First-principles data

We ran OFR2 on CaCrF6 [Fm-3m] and found that its D(E) averaged from about 0.2 eV below to about 0.2 eV above E_F is 0.920 states/eV per atom, its spin polarization ratio near the Fermi energy is 100 % and its highest spin magnetic moment among all atomic sites is 1.919 μB. When Cr4Ir4Ru [Imm2] is calculated with LDA (VWN) (remark: doubtful: the average over energy may be far from the value at the Fermi level itself, and can even change the other way), the D(E) averaged from about 0.2 eV below to about 0.2 eV above E_F is 1.192 states/eV per atom. We ran MS2 on SeTeZr [C2/m] and found that its D(E) averaged from about 0.2 eV below to about 0.2 eV above E_F is 0.108 states/eV per atom. We ran HSE06 on ScCu3P2 [P-3m1] and found that its D(E) averaged from about 0.2 eV below to about 0.2 eV above E_F is 0.043 states/eV per atom, its arithmetic mean of the Voigt and Reuss shear moduli is 41.54 GPa, its modulus of elasticity (Hill average) is 111.6 GPa, its elastic constant C11 is 229.7 GPa, its elastic constant C12 is 105.4 GPa and its elastic constant C13 is 71.89 GPa. When MoW8 [I4/mmm] is calculated with OFR2, the D(E) averaged from about 0.2 eV below to about 0.2 eV above E_F is 0.459 states/eV per atom. We ran MS-B86bl on Al3Pt7 [C2/m] and found that its D(E) averaged from about 0.2 eV below to about 0.2 eV above E_F is 0.465 states/eV per atom. We ran LDA on L12 Fe3Ga [Pm-3m] and found that its D(E) averaged from about 0.2 eV below to about 0.2 eV above E_F is 0.765 states/eV per atom, its average band velocity magnitude at E_F is 2.593 10⁵ m/s, its spin polarization ratio near the Fermi energy is 7.04 % and its highest spin magnetic moment among all atomic sites is 2.182 μB. In experiments on Fe3Ga (Fm-3m), the ordered moment is 1.5 μB (for Fe, 298 K, site A). When YScAu2Si2 [P3m1] is calculated with r²SCAN+rVV10 (remark: doubtful: the average over energy may be far from the value at the Fermi level itself, and can even change the other way), the D(E) averaged from about 0.2 eV below to about 0.2 eV above E_F is 0.467 states/eV per atom. We ran PBEsol+D3(BJ)+SOC on tungsten digermanide [I4/mmm] (+2.4% biaxial (110) strain at constant perpendicular cell length) and found that its D(E) averaged from about 0.2 eV below to about 0.2 eV above E_F is 0.328 states/eV per atom and its average band velocity magnitude at E_F is 4.376 10⁵ m/s. When Al2Ga2N3P [Cm] (-2% uniaxial strain parallel to [001]) is calculated with PBEsol, the D(E) averaged from about 0.2 eV below to about 0.2 eV above E_F is 0.023 states/eV per atom, the total energy per atom referenced to zero strain is 3.124 meV atom⁻¹ and the uniaxial stress σ (positive in tension) is -3.813 GPa. When CoPd6Ta [P-6m2] (using the TaNbPd6 cell parameters) is calculated with HSEsol (remark: doubtful: the run may have ended in a false, metastable or unconverged electronic or spin state), the D(E) averaged from about 0.2 eV below to about 0.2 eV above E_F is 0.417 states/eV per atom and the spin polarization ratio near the Fermi energy is -37.31 %. When Mn5Pd [P-3m1] (using the Co5Pd cell parameters) is calculated with HISS, the D(E) averaged from about 0.2 eV below to about 0.2 eV above E_F is 0.369 states/eV per atom, the spin polarization ratio near the Fermi energy is -16.83 % and the highest spin magnetic moment among all atomic sites is 3.738 μB. When Cr2N4NbW [P3m1] (-0.8% (0001) biaxial strain) is calculated with r²SCAN+rVV10, the D(E) averaged from about 0.2 eV below to about 0.2 eV above E_F is 0.377 states/eV per atom. When anti-ThCr2Si2-type BiGd2O2 (+2% biaxial (001) strain at constant perpendicular cell length) is calculated with HSE12s, the D(E) averaged from about 0.2 eV below to about 0.2 eV above E_F is 0.114 states/eV per atom, the spin polarization ratio near the Fermi energy is -1.82 %, the highest spin magnetic moment among all atomic sites is 6.962 μB, the total energy per atom referenced to zero strain is 10.40 meV atom⁻¹ and the average in-plane stress (σ_xx + σ_yy)/2 (tensile > 0) is 3.788 GPa. We ran PBEsol on MnPRb [P4/nmm] and found that its D(E) averaged from about 0.2 eV below to about 0.2 eV above E_F is 0.812 states/eV per atom, its spin polarization ratio near the Fermi energy is -50.79 %, its highest spin magnetic moment among all atomic sites is 1.664 μB, its magnetocrystalline anisotropy energy (positive for an easy axis) is 0.057 meV atom⁻¹, its magnetocrystalline anisotropy energy per unit volume (positive values favor an easy axis) is 0.344 MJ/m³ and its atomic orbital magnetic moment (most magnetic element) is 0.028 μB. In the lab, it shows an ordered moment of 3.87 μB (powder, for Mn, 12.5 K, neutron diffraction). When Ti3Ta3Si4 [Amm2] is calculated with LAK, the D(E) averaged from about 0.2 eV below to about 0.2 eV above E_F is 0.305 states/eV per atom. We ran LAK on MgMnNPt2 [P4/mmm] (remark: not the ground state) and found that its D(E) averaged from about 0.2 eV below to about 0.2 eV above E_F is 0.299 states/eV per atom, its spin polarization ratio near the Fermi energy is -21.78 % and its highest spin magnetic moment among all atomic sites is 3.768 μB. We ran r²SCAN+SOC on AgPt [Fd-3m] (remark: doubtful) and found that its D(E) averaged from about 0.2 eV below to about 0.2 eV above E_F is 0.474 states/eV per atom. When full-Heusler Co2GeMn (+2% (111) biaxial strain) is calculated with PBEsol, the D(E) averaged from about 0.2 eV below to about 0.2 eV above E_F is 0.333 states/eV per atom, the average band velocity magnitude at E_F is 4.900 10⁵ m/s, the spin polarization ratio near the Fermi energy is 95.92 %, the highest spin magnetic moment among all atomic sites is 3.010 μB, the total energy per atom referenced to zero strain is 12.52 meV atom⁻¹ and the average in-plane stress (σ_xx + σ_yy)/2 (tensile > 0) is 8.558 GPa. Experiment gives unstrained Co2GeMn (Fm-3m) an ordered moment of 3.61 μB (for Mn, spin moment, neutron scattering). We ran WC on Ca3Zn2As4 [C2/m] and found that its D(E) averaged from about 0.2 eV below to about 0.2 eV above E_F is 0.135 states/eV per atom. When CCo3Rh [Pm-3m] is calculated with r²SCAN+SOC, the D(E) averaged from about 0.2 eV below to about 0.2 eV above E_F is 0.834 states/eV per atom, the highest spin magnetic moment among all atomic sites is 1.773 μB and the maximum on-site orbital magnetic moment (absolute value) is 0.105 μB. When C2Cr3Mo2 [C2/m] (+2.4% uniaxial strain parallel to [100]) is calculated with r2SCAN (remark: doubtful: the average over energy may be far from the value at the Fermi level itself, and can even change the other way), the D(E) averaged from about 0.2 eV below to about 0.2 eV above E_F is 0.631 states/eV per atom. When La3RuSn [Fmmm] (using the La3RuGa cell parameters) is calculated with PBEsol, the D(E) averaged from about 0.2 eV below to about 0.2 eV above E_F is 0.934 states/eV per atom. When AsGa2In2Sb3 [R-3m] (-1.5% uniaxial strain parallel to [0001]) is calculated with AM05 (remark: doubtful), the D(E) averaged from about 0.2 eV below to about 0.2 eV above E_F is 0.595 states/eV per atom. When manganese metal [Fm-3m] (P = 10 GPa) is calculated with LDA, the D(E) averaged from about 0.2 eV below to about 0.2 eV above E_F is 1.343 states/eV per atom, the average band velocity magnitude at E_F is 4.409 10⁵ m/s and the enthalpy difference with respect to the P63/mmc structure is 23.12 meV atom⁻¹. When CoRu7W2 [P3m1] (+6.75% [1-100]/[0001] shear strain) is calculated with BEEF-vdW, the D(E) averaged from about 0.2 eV below to about 0.2 eV above E_F is 0.935 states/eV per atom, the spin polarization ratio near the Fermi energy is -3.27 % and the highest spin magnetic moment among all atomic sites is 0.662 μB. When AsFePd [P4/nmm] (using the FePdP cell parameters) is calculated with r²SCAN+SOC, the D(E) averaged from about 0.2 eV below to about 0.2 eV above E_F is 0.515 states/eV per atom, the highest spin magnetic moment among all atomic sites is 1.490 μB and the maximum on-site orbital magnetic moment (absolute value) is 0.036 μB. We ran HSE03 on Ta3Ru [Pm-3n] and found that its D(E) averaged from about 0.2 eV below to about 0.2 eV above E_F is 0.532 states/eV per atom. We ran HSE12 on NiAs-type NbS [P63/mmc] (+3% uniaxial strain along [1-100]) and found that its D(E) averaged from about 0.2 eV below to about 0.2 eV above E_F is 0.480 states/eV per atom, its average band velocity magnitude at E_F is 7.357 10⁵ m/s, its total energy per atom referenced to zero strain is 8.219 meV atom⁻¹ and its uniaxial stress σ (positive in tension) is 6.072 GPa. When CdRuNi2C [P4/mmm] (+1.5% uniaxial strain along [100]) is calculated with PBEsol, the D(E) averaged from about 0.2 eV below to about 0.2 eV above E_F is 0.431 states/eV per atom, the total energy per atom referenced to zero strain is 2.134 meV atom⁻¹ and the uniaxial stress σ (positive in tension) is 3.746 GPa. We ran PBEsol on As2In4NSb [R3m] (-3% uniaxial strain parallel to [0001]) and found that its D(E) averaged from about 0.2 eV below to about 0.2 eV above E_F is 0.126 states/eV per atom, its total energy per atom referenced to zero strain is 7.391 meV atom⁻¹ and its uniaxial stress σ (positive in tension) is -2.797 GPa. When CuGaMg6 [Amm2] (+1.5% [100]/[010] shear strain) is calculated with LDA (remark: doubtful: the k-mesh, or the interpolation on it, may be too coarse), the D(E) averaged from about 0.2 eV below to about 0.2 eV above E_F is 0.286 states/eV per atom.